First-principles data

[the study of adsorption in BEEF-vdW (on RPBE's structures)] (0001) BiNi4O8 surface [R-3m, No. 166]: BEEF-vdW ensemble uncertainty in the H adsorption energy = 0.19 eV, BEEF-vdW ensemble uncertainty in the O adsorption energy = 0.49 eV, spread of the difference between the H* and O* binding energies across the BEEF-vdW ensemble = 0.63 eV
[HSE06] MgBeO2 [Pna21, No. 33]: calculated smallest direct gap = 6.55 eV
[r²SCAN+rVV10] (0001) GeAs4Te7 surface [P-3m1, No. 164]: surface energy σ = 0.2 J/m^2
[r²SCAN, against HSE06's band edges] Li8TaNb7O24 [R3], In on Ta's site: defect PL peak position = 2.35 eV, classical capture barrier = 1.00 eV
[r2SCAN] Ca3Ni4Ga4 [I-43m]: formation enthalpy = -0.5 eV per atom
[r2SCAN] Ir3Sn7 [Im-3m], (111) surface: surface energy σ = 0.8 J/m^2
[r2SCAN] (10-12) Mn2Co3Al surface [P-3m1, No. 164]: WF = 4.0 eV
[band alignment in G0W0 (on r²SCAN's bands)] (110) MgGa2SnN4 surface [Pmn21, No. 31], against: water (remark: about 0.6 eV more on a face of like energy): E_vac − E_VBM at the G0W0 level = 6.57 eV, depth of the G0W0 quasiparticle conduction band edge below the vacuum level = 3.70 eV, hole driving force for water oxidation (G0W0, pH 7) = 1.32 eV
[r2SCAN] SrRhTeO6 [P312, No. 149]: bulk modulus B = 104 GPa
[r2SCAN] HfIr3 [Pm-3m], (221) surface: surface energy σ = 2.9 J/m^2
[r2SCAN] CuMoO4-III: max. atomic moment = 0.65 Bohr magnetons, μ0M = 0.00 T, energy advantage of parallel spin alignment over the best alternative arrangement = -22 meV per magnetic atom
[r²SCANh] Lu7TiTa8O32 [C2, No. 5] (remark: the magnetic order is undecided): max. atomic moment = 0.71 Bohr magnetons, μ0M = 0.02 T
[r²SCAN+rVV10] LiI [P63mc], (10-10) surface: electron affinity χ from a semilocal functional = 1.88 eV, semilocal IP = 6.92 eV; vs lab value: LiI (Fm-3m): electron affinity 1.4 eV, ionisation energy 7.3 eV (photoemission threshold)
[r²SCAN+rVV10] Sc3GeSe2 [Immm], (001) surface: WF = 3.0 eV
[r²SCAN+rVV10] TlAgSe [Pnma, No. 62]: cell volume per atom = 24 Å³/atom; vs lab value: volume 25.11 Å³/atom (diffraction)
[r2SCAN] ErCuGe [P63mc, No. 186]: formation enthalpy = -0.8 eV per atom
[PBEsol, at the ground state's structure] CsLaP2S6 [P21/c, No. 14]: estimated energy of the trivalent cerium 5d state below the bottom of the conduction band = 0.45 eV
[r²SCAN+rVV10] Ca4HgSe5 [R3m, No. 160]: shear modulus G = 5 GPa, Young's modulus E = 15 GPa
[r2SCAN] Li3YN2 [Ia-3, No. 206], neutral N-site vacancy (V_N), nitrogen chemical potential at its upper limit: defect formation enthalpy ΔHf = 4.0 eV
[DD-r²SCANH with spin-orbit coupling] wurtzite-derived Mg2SbN3: difference between the lowest direct and fundamental band gaps (E_dir − Eg) in DD-r2SCANH = 0.00 eV
[r2SCAN] tetragonal LaSeF: cell volume per atom = 21 Å³/atom
[RPBE] Hf2ZnN [P63/mmc], (0001) surface: ΔE_ads of undissociated N2 at the RPBE level = -1.87 eV
[HSE06] TeSe5 [C2, No. 5]: calculated smallest direct gap = 1.49 eV, bandgap calculated with spin–orbit coupling (SOC) = 1.32 eV
[the study of doping limits (r²SCAN, against HSE06's band edges)] zincospiroffite (Zn2Te3O8): n-type pinning energy below the CBM = 1.31 eV, p-type doping limit relative to the valence band maximum = 1.24 eV